Computed values

Task: estimate the r2SCAN meta-GGA result for hexagonal ScHfPt4Al2 [P-6m2].
Answer: average interband ε₂ between 800 and 2500 nm 24

Task: estimate the r2SCAN meta-GGA result for tetragonal Cu2Ge [P4/nmm].
Answer: Cu 3d orbital occupancy per atom 9.7, band center ε_3d − EF of occupied Cu states -3.42 eV, Ge 4s orbital occupancy per atom 1.6, band center ε_4s − EF of occupied Ge states -8.60 eV, Ge 4p orbital occupancy per atom 3.2 and band center ε_4p − EF of occupied Ge states -3.65 eV

Task: estimate the r²SCAN shifted to the HSE06 gap result for tetragonal Mg2B24C [P-4n2].
Answer: refractive index n (λ → ∞) 2.76, electronic dielectric constant 7.64, refractive index n (λ = 589 nm) 2.88, long-wavelength birefringence 0.037, birefringence at 589 nm 0.041 and Abbe value 21

Task: estimate the r²SCAN+rVV10 result for hexagonal SrCuSb [P-6m2].
Answer: product of resistivity and electron mean free path along the least favourable axis 79.3 ×10⁻¹⁶ Ω m²

Q: What does r2SCAN meta-GGA give for monoclinic CaPtSn4 [P2_1/m]?
A: The mean Bader effective charge QB of Ca is 1.39 e, the mean Bader effective charge QB of Pt is -1.33 e and the mean Bader effective charge QB of Sn is -0.02 e.

Q: What does r²SCAN shifted to the HSE06 gap+SOC give for trigonal CsMgScI6 [P312]?
A: The direct absorption onset at α = 1 μm⁻¹ is 3.25 eV, the calculated onset–gap separation (E_onset − E_gap) is 0.07 eV, the direct absorption onset at α = 10 μm⁻¹ is 3.50 eV, the direct absorption coefficient at 589 nm is 0.00 per μm and the ideal solar cell efficiency for a 0.5 μm thick absorber with direct absorption only is 2.5 %.

Task: estimate the r2SCAN meta-GGA result for triclinic NaLaRu2O8 [P1].
Answer: electron effective mass at 18° from the b axis 16 m_0, me* (9° from c*) 32 m_0 and electron effective mass me* at 16° from a 37 m_0

Q: What does r2SCAN meta-GGA give for monoclinic Sr3Ga4Al2 [C2/m]?
A: The average interband ε₂ between 800 and 2500 nm is 23.

Task: estimate the r2SCAN meta-GGA result for rhombohedral Ti3Fe8Ge [R3m].
Answer: Ge 4p orbital occupancy per atom 3.3 and band center ε_4p − EF of occupied Ge states -3.98 eV

Q: What does r²SCAN+rVV10 give for rhombohedral Mn3RhTe8 [R-3m]?
A: The E_form is -0.39 eV/atom.

Task: estimate the r2SCAN meta-GGA result for orthorhombic BaLaSi2 [Cmcm] (remark: metallic, and in good metals electrons carry most of the heat).
Answer: electronic thermal conductivity LσT at 300 K (Wiedemann–Franz) 12 W/(m K), ratio of bulk modulus to shear modulus 1.31, compressional wave velocity 4.35 km s⁻¹, sound velocity vT (shear mode) 2.67 km s⁻¹, average sound velocity 2.95 km s⁻¹, characteristic Debye temperature Θ 284 K and minimal lattice thermal conductivity (k_min) 0.56 W/(m K)

Task: estimate the r2SCAN meta-GGA result for Ba3Zn8In3 [Immm].
Answer: real permittivity ε′ at 633 nm -12 and imaginary part of the dielectric constant at a wavelength of 633 nm 21

Q: What does r2SCAN meta-GGA give for Cu2Au3Zn4 [Immm]?
A: The 3d-projected local density of states at the Fermi level per eV per copper atom is 0.097, the 5d-projected local density of states at the Fermi level per eV per gold atom is 0.093 and the 3d-projected local density of states at the Fermi level per eV per zinc atom is 0.006.

Task: estimate the r2SCAN meta-GGA result for tetragonal Ba5Y8Zn4O21 [I4/m].
Answer: energy above hull (E_hull) 0.0 meV/atom, E_coh 6.01 eV/atom and crystallographic density Dx 6.13 g/cm^3

Q: What does r2SCAN meta-GGA give for monoclinic barium orthotellurate [P2_1/c]?
A: The second-order elastic constant C46 is 10.2 GPa.

Q: What does r2SCAN meta-GGA give for Ce2TcNi3Si4 [P-4m2]?
A: The Ce magnetic moment is 0.64 Bohr magnetons and the Tc magnetic moment is 0.08 Bohr magnetons.

Q: What does r2SCAN meta-GGA give for monoclinic Y4GaPSe2 [P2/m]?
A: The second-order elastic constant C44 is 63.1 GPa, the second-order elastic constant C55 is 59.8 GPa, the second-order elastic constant C66 is 46.9 GPa, the second-order elastic constant C15 is -14.4 GPa, the second-order elastic constant C25 is 21.4 GPa and the second-order elastic constant C35 is 1.0 GPa.

Task: estimate the r²SCAN+rVV10 result for tetragonal PdMo(NH3)4O4 [I4_1/amd].
Answer: energy above hull (E_hull) 0.0 meV/atom, E_coh 3.94 eV/atom and crystallographic density Dx 2.63 g/cm^3

Task: estimate the r2SCAN meta-GGA result for trigonal Ba7Al13 [P-3m1].
Answer: average interband ε₂ between 800 and 2500 nm 39

Q: What does HSE06 hybrid DFT give for orthorhombic CoSeS [Pmn2_1]?
A: The calculated band gap in one spin channel is 2.40 eV.

Q: What does r2SCAN meta-GGA give for orthorhombic Mg2CrRh3 [Cmmm]?
A: The Cr 3d orbital occupancy per atom is 4.8, the band center ε_3d − EF of occupied Cr states is -2.16 eV, the Rh 4d orbital occupancy per atom is 8.6 and the band center ε_4d − EF of occupied Rh states is -2.41 eV.

Q: What does r2SCAN meta-GGA give for monoclinic Y4RhInGe4 [C2/m]?
A: The free-carrier plasma frequency is 1.68 eV, the root-mean-square Fermi velocity is 2.83 ×10⁵ m/s, the ρλ is 53.2 ×10⁻¹⁶ Ω m², the minimum plasma frequency is 1.23 eV, the plasma frequency along the direction where it is highest is 2.20 eV and the ρ × λ (best axis) is 33.0 ×10⁻¹⁶ Ω m².

Task: estimate the r2SCAN meta-GGA result for Sc2SbSe [P-6m2].
Answer: Se 4p orbital occupancy per atom 4.8 and band center ε_4p − EF of occupied Se states -4.69 eV

Task: estimate the r2SCAN meta-GGA result for chalcopyrite TlCuSe2.
Answer: principal EFG component Vzz at the Se site -17.5 ×10²¹ V/m² and electric field gradient asymmetry η at the selenium nucleus 0.48

Q: What does r2SCAN meta-GGA give for tetragonal Y4NiB14 [P4/mnc]?
A: The Y 4d orbital occupancy per atom is 1.9, the band center ε_4d − EF of occupied Y states is -3.83 eV, the Ni 3d orbital occupancy per atom is 8.7, the band center ε_3d − EF of occupied Ni states is -2.99 eV, the B 2p orbital occupancy per atom is 2.5 and the band center ε_2p − EF of occupied B states is -4.72 eV.

Q: What does HSE06 hybrid DFT give for pyrochlore La2Ir2O7?
A: The maximum magnitude of the atomic-sphere moment μ(Ir) is 0.53 Bohr magnetons and the maximum magnitude of the atomic-sphere moment μ(O) is 0.10 Bohr magnetons.

Task: estimate the r2SCAN meta-GGA result for tetragonal MnNi12Ga3 [P4/mmm].
Answer: Mn 3d orbital occupancy per atom 5.7, band center ε_3d − EF of occupied Mn states -2.59 eV, Ni 3d orbital occupancy per atom 8.8, band center ε_3d − EF of occupied Ni states -2.02 eV, Ga 4s orbital occupancy per atom 1.3 and band center ε_4s − EF of occupied Ga states -7.49 eV

Q: What does r2SCAN meta-GGA give for lacunar spinel GaV4S8 [F-43m]?
A: The interband imaginary permittivity ε″ at 0.5 eV is 5.7, the interband imaginary permittivity ε″ at 0.75 eV is 2.6, the interband imaginary permittivity ε″ at 1 eV is 3.1, the interband imaginary permittivity ε″ at 1.25 eV is 8.3, the interband imaginary permittivity ε″ at 1.5 eV is 3.5 and the interband imaginary permittivity ε″ at 2 eV is 8.0.

Task: estimate the r2SCAN meta-GGA result for Y2Co15Ni2 [R-3m].
Answer: mean Bader effective charge QB of Y 1.71 e, mean Bader effective charge QB of Co -0.20 e and mean Bader effective charge QB of Ni -0.21 e

Task: estimate the r2SCAN meta-GGA result for orthorhombic SrLaPdPt [Amm2].
Answer: reflectance at a wavelength of 450 nm 48 %, reflectance at a wavelength of 550 nm 41 %, reflectance at a wavelength of 633 nm 46 % and reflectance at a wavelength of 650 nm 47 %

Q: What does r²SCAN+rVV10 give for MnZr4Te8 [C2/m]?
A: The second-order elastic constant C46 is -7.3 GPa.

Q: What does r2SCAN meta-GGA give for rhombohedral yttrium fluoroselenide [R-3m]?
A: The volume per atom is 21.2 Å³ per atom.
When YSeF (Pnma) is measured, the volume is 21.28 Å³/atom (diffraction).